1. K2VCl3F (Immm, no. 71), spins alternating (110) planes: HSE06 calculated bandgap energy 3.95 eV
2. GaAl2B2P5 (R3m, no. 160), on the lattice of GaAl2B2As5: r2SCAN calculated bandgap energy 1.01 eV
3. Mg2ZnHgTe4 (Pm): mBJ calculated bandgap energy 1.84 eV
4. C2HgN2O2 (Cmce), at 1.5 GPa: HSE06+D3 calculated bandgap energy 5.02 eV [experimental value: C2HgN2O2 (Cmce) at ambient pressure: optical gap = 4.4 eV (optical measurement)]
5. carbon diselenide (Cmce, no. 64): HSE06 calculated bandgap energy 2.62 eV
6. intermetallic ScNbRuIn (P4mm, no. 99): HSE06 calculated bandgap energy 0.00 eV
7. intermetallic Ni7Pb (Fm-3m, no. 225): PBEsol calculated bandgap energy 0.00 eV
8. palladium niobium sulfide (Pd3Nb2S8) (P-3m1, no. 164): HSE06+D3(BJ) calculated bandgap energy 1.92 eV
9. neptunyl fluoride (R-3m, no. 166): HISS calculated bandgap energy 5.41 eV
10. Ag2MnTeO6 (R3, no. 146): PBE0-1/3 calculated bandgap energy 4.04 eV
11. LaZn2Si2N (P4/mmm): HSE06 calculated bandgap energy 0.00 eV
12. LaTaN2O (Fmmm, no. 69), -3% uniaxial strain along [100]: HSE03 calculated bandgap energy 1.43 eV [experimental value: unstrained LaTaN2O (monoclinic perovskite, C2/m): band gap = 1.95 eV (powder, UV-vis diffuse reflectance)]
13. intermetallic Pt5Ni4Co (P4/mmm, no. 123), +5.4% shear strain between [110] and [001]: PBEsol calculated bandgap energy 0.00 eV
14. titanium vanadium chromium nitride (Ti2VCr2N5) (R3m, no. 160): PBEsol calculated bandgap energy 0.00 eV
15. Ag2AuAl (P4/mmm): HSE12s calculated bandgap energy 0.00 eV
16. VMo3Au2 (P1): PBEsol calculated bandgap energy 0.00 eV
17. ordered ZnSn0.5Ge0.5N2 (Pmn21, no. 31): HSE06 calculated bandgap energy 2.01 eV
18. ZrW2MoSe3S5 (Pm, no. 6), +1% uniaxial strain along [100]: optB88-vdW calculated bandgap energy 0.00 eV
19. Hf6WSi (Pm-3): r²SCAN+rVV10 calculated bandgap energy 0.00 eV
20. cesium lead bromide (Amm2, no. 38): HSE06@PBE calculated bandgap energy 2.24 eV
21. delta-tantalum nitride (Fm-3m, no. 225): HSE06 calculated bandgap energy 0.00 eV [experimental value: band gap = 0 eV (NaCl type, a metal, no gap)]
22. 1T-hafnium diselenide (P-3m1, no. 164), +3% uniaxial strain along [0001], other dimensions held: GLLB-SC calculated bandgap energy 1.19 eV [experimental value: unstrained HfSe2 (P-3m1): band gap = 1.1 eV]
23. cesium silver bismuth bromide double perovskite, +2.4% biaxial strain in the (001) plane: HSE06@PBE calculated bandgap energy 1.95 eV [experimental value: Cs2AgBiBr6 (double perovskite, Fm-3m): band gap = 2.19 eV (earlier high-pressure experiment)]
24. Ti3S3Se2Te (P3m1, no. 156): LDA calculated bandgap energy 0.00 eV
25. Tl3GaAlSb5 (Imm2), +1.6% biaxial strain in the (010) plane: BLYP calculated bandgap energy 0.00 eV
26. BaBe2NiB2O6F2 (P-3, no. 147): PBEsol+SOC calculated bandgap energy 1.64 eV
27. lithium trisilicate (Pbcm, no. 57): DD-r²SCANH calculated bandgap energy 9.84 eV
28. In5N3As2 (R3m, no. 160), on the lattice of In5N3P2: r2SCAN calculated bandgap energy 0.00 eV
29. strontium gold sulfide (SrAu2S2) (P-3m1, no. 164): TPSS calculated bandgap energy 0.00 eV
30. SnRe2S5Te (P3m1): rev-vdW-DF2 calculated bandgap energy 0.00 eV
31. ordered Sr0.5Ca0.5TiO3 (Pmn21, no. 31): r2SCAN calculated bandgap energy 2.64 eV
32. intermetallic SrLa4Mg (P4/mmm, no. 123): HISS calculated bandgap energy 0.00 eV